ZrHf2CN2 in C2 / r²SCAN / formation energy: -1.7 eV atom⁻¹
zircon-type lutetium orthovanadate (110) surface in I4<sub>1</sub>/amd, 5.0 Å thin film / HSE06 / valence band maximum below the vacuum level: 8.7 eV
Li<sub>2</sub>SiO<sub>3</sub> (lithium metasilicate) in Cmc2<sub>1</sub>, (110) surface, 13.7 Å thin film / PBE+D3(BJ) / valence band maximum below the vacuum level: 6.8 eV
La4BiSb3 in Pm-3m, neutral La vacancy (next to 2 Bi and 4 Sb), 32-atom cell, from the pure elements / GGA-PBE / E<sub>f</sub>: 5.2 eV
cesium cadmium arsenide CsCd<sub>4</sub>As<sub>3</sub> in R-3m / GGA-PBEsol / formation energy: -0.2 eV atom⁻¹
Pt<sub>2</sub>SSe<sub>3</sub> in Cm, neutral S-on-Pt antisite defect (next to 2 S and 4 Se), periodic cell with 36 atoms / PBE+D3(BJ) / density of states within about 0.4 eV of the Fermi energy: 0.237 states/eV per atom
HgS (mercury sulfide) in P6<sub>3</sub>mc, (10-10) surface, 3.7 Å thin film / HSE06 / calculated direct band gap: 1.452 eV [observed: bulk HgS (hexagonal, P3121): band gap = 2.0 eV (300 K)]
InBP<sub>2</sub> in R3m / GGA-PBE / cell volume per atom: 19 Å^3/atom
CuCrTiS4 in Imma / r²SCAN / a-axis lattice constant: 6.975 Å / cell length b: 7.092 Å / c: 9.911 Å / mass density: 3.951 g/cm3 / average nearest-neighbour interatomic distance: 2.303 Å / mean separation ⟨d⟩ between copper and its 4 closest neighbors: 2.256 Å [observed: CuCrTiS4 (spinel, Fd-3m): density = 3.93 g/cm³ (X-ray density)]
InGaSbBi (11-20) surface in R3m, 9.1 Å thin film / GGA-PBEsol / average nearest-neighbour interatomic distance: 2.731 Å / film thickness measured between the outermost atomic centers: 7.947 Å / minimum interatomic distance: 2.654 Å
Al (aluminum), film, in (10-10) orientation,, t ≈ 7 Å, outermost Al atoms replaced with Ag / GGA-PBE (remark: doubtful) / density of states within about 0.2 eV of the Fermi energy: 0.408 states/eV per atom
Si5C3SnGe in Cm / r²SCAN (remark: doubtful: the cell and its end members may not have kept one structure) / energy relative to the composition-weighted average of Si<sub>5</sub>C<sub>3</sub>Ge<sub>2</sub> and Si<sub>5</sub>C<sub>3</sub>Sn<sub>2</sub> in their Cm forms: 24.60 meV atom⁻¹
scandium gallium nitride Sc<sub>2</sub>GaN<sub>3</sub> in I4/mmm, (001) surface, 6.6 Å thin film / PET-OMAD-S+D3(BJ) (machine-learned potential) / surface energy γ: 1.7 J/m^2
3R-gallium selenide, substitutional Hg on the Ga site (site 2 of 2), site fraction 1/14 / r²SCAN+D3(BJ) / calculated widest DOS gap near the Fermi level E<sub>F</sub>: 0.902 eV / calculated energy gap between occupied and unoccupied states: 0.000 eV [observed: undoped GaSe (R3m): band gap = 2.1 eV (Photoluminescence)]
Al3InN4 in P3m1 / MACE-MPA-0 (machine-learned potential) (remark: doubtful: the cell and its end members may not have kept one structure) / energy relative to the composition-weighted average of AlN and InN in their P63mc forms: 73.80 meV atom⁻¹
Co<sub>3</sub>Pd intermetallic in Pmm2, substitutional Ni on the Pd site, site fraction 1/8 / PET-OMat-S (machine-learned potential) / ΔE<sub>sub</sub>: -0.2 eV
PbSn4Te5 in I4/mmm / PET-MAD-S 1.6 (machine-learned potential) / cell volume per atom: 33 Å^3/atom
Si<sub>6</sub>C<sub>5</sub>Ge in P31m, neutral vacant C site (site 2 of 2), periodic cell with 36 atoms / GGA-PBEsol / calculated widest DOS gap near the Fermi level E<sub>F</sub>: 0.398 eV / calculated energy gap between occupied and unoccupied states: 0.000 eV
ThGa intermetallic in Pnma, neutral interstitial N, periodic cell with 32 atoms / r²SCAN / density of states within about 0.4 eV of the Fermi energy: 0.757 states/eV per atom
mercury zinc oxide HgZnO<sub>2</sub> in P3m1, (11-20) surface, 5.0 Å thin film / PET-OMat-S+D3(BJ) (machine-learned potential) / surface energy γ: 0.6 J/m^2
NiCuZn<sub>2</sub> intermetallic in Pmmm, neutral vacant Zn site, 32-atom host supercell, chemical potentials taken from the elemental phases / SevenNet-l3i5 (machine-learned potential) / E<sub>f</sub>: 1.5 eV
Li2TaNbO6 in R3, neutral Li vacancy (site 1 of 2), 40-atom cell, from the pure elements / GGA-PBEsol / E<sub>f</sub>: 5.2 eV
IrRhAl<sub>4</sub> intermetallic in I4/mmm, substitutional Li on the Rh site, site fraction 1/4 / GGA-PBE / density of states within about 0.4 eV of the Fermi energy: 0.393 states/eV per atom
BiSbTe3 in R3m, sheet, 1 layer / PBE+D3(BJ) / cleaving energy: 0.5 J/m^2
In<sub>4</sub>Sb<sub>3</sub>As in P-43m, substitutional Sn on the In site, 6.25% Sn-doped / r²SCAN / a-axis lattice constant: 6.469 Å / average distance from the impurity site to the 4 nearest atoms: 2.818 Å / relative change in volume per atom: 0.887 %
half-Heusler BiPtGd, neutral Bi self-interstitial, periodic cell with 24 atoms / GGA-PBE (remark: doubtful) / total magnetization of the cell: 55.7 Bohr magnetons / maximum site-projected spin moment: 6.917 Bohr magnetons
tantalum chromium selenide Ta<sub>3</sub>CrSe<sub>8</sub>, substitutional As on the Se site (site 3 of 4) in a sheet, site fraction 1/24 / GGA-PBEsol / density of states within about 0.4 eV of the Fermi energy: 0.315 states/eV per atom / spin polarization P close to the Fermi level: -21.73 % / maximum site-projected spin moment: 1.851 Bohr magnetons
tetragonal barium peroxide (001) surface in I4/mmm, 10.4 Å thin film / LDA / valence band maximum below the vacuum level: 4.7 eV
monoclinic gallium(III) sulfide (010) surface, 9.5 Å thin film / LDA / surface energy γ: 0.6 J/m^2
SnSb (tin antimonide) in I-4m2, (100) surface, 11.9 Å thin film / GGA-PBEsol / workfunction: 4.3 eV
Zn<sub>2</sub>InYSi<sub>2</sub>N<sub>6</sub> in P1 / GGA-PBEsol (remark: doubtful) / hole conductivity effective mass (directional harmonic mean): 1.413 m_0
wurtzite magnesium oxide in P6<sub>3</sub>mc, substitutional In on the Mg site, site fraction 1/18 / GGA-PBEsol / a-axis lattice constant: 3.311 Å / c: 5.124 Å / average distance from the impurity site to the 4 nearest atoms: 2.137 Å / relative change in volume per atom: 2.830 %